First-principles data

Calculations on CaB2HfO6 (space group #167) with HSE06 yield a theoretical band gap of 6.99 eV.

Calculations on ZnGa2SiAs4 (space group #121) (+1% equibiaxial strain in (100)) with PBEsol yield a volume of 22.2 Å³ per atom.

With r2SCAN, we obtain for Mg2CuGaSe4 (space group #121) (cell parameters taken from Mg2CuGaS4) a theoretical smallest direct gap of 2.156 eV.

With WC, we obtain for RbMg4Sb3 (space group P4/mmm) (at 2 GPa) a volume of 28.7 Å³ per atom.

Calculations on BaZnBO3F (space group #174) with r2SCAN (remark: without LO-TO splitting) yield a highest zone-center phonon of 1252 cm⁻¹.

Calculations on Mg2SiSn (space group #139) with LDA (remark: without LO-TO splitting) yield a highest zone-center phonon of 239 cm⁻¹.

Calculations on NbCo3Al2 (space group P4/mmm) with SevenNet-0 (machine-learned potential) yield a volume of 12.7 Å³ per atom.

Calculations on MgZn2O3 (space group P3m1) with PBEsol yield a volume of 11.9 Å³ per atom.

With LDA, we obtain for Ca4SnPbTe6 (space group #12) a hole mass (harmonic mean over directions) of 0.177 m_e, a shear modulus (Hill average) of 27.44 GPa, a Young's modulus (Hill average) of 68.68 GPa, a highest zone-centre vibration of the computed cell of 203.7 cm⁻¹, a Poisson's ratio (Hill average) of 0.252 and a longitudinal speed of sound in a polycrystal of 3.836 km/s.

Calculations on SrPd4In (space group #216) with PBEsol yield a density of states within about 0.2 eV of the Fermi level of 0.425 states/eV per atom, a shear modulus (Hill average) of 37.08 GPa, a Young's modulus (Hill average) of 100.6 GPa, an elastic constant C11 of 159.3 GPa, an elastic constant C12 of 95.27 GPa and an elastic constant C44 of 40.92 GPa.

Calculations on RbCaSb (space group #129) with SCAN yield a volume of 40.7 Å³ per atom.

Calculations on HgZn3STe3 (space group #160) with SevenNet-l3i5 (machine-learned potential) yield a volume of 28.9 Å³ per atom.

With LDA, we obtain for Cu2MnSbS4 (space group I-42m) a density of states within about 0.4 eV of the Fermi level of 0.341 states/eV per atom, a spin polarisation near the Fermi level of 44.32 % and a largest spin moment on one atom of 3.781 μB.

With PBEsol, we obtain for RaPdO3 (space group #186) a formation energy of -1.50 eV per atom.

Calculations on Be2Pb2P3Sb (space group #5) with PET-OMat-S (machine-learned potential) yield a formation energy of 0.02 eV per atom.

Experiment gives unstrained Ba2RuInO6 (P-3m1) a volume of 14.34 Å³/atom (diffraction). With r2SCAN, we obtain for Ba2RuInO6 (space group #225) (+1% equibiaxial strain in (111)) (remark: not the ground state) a volume of 14.0 Å³ per atom.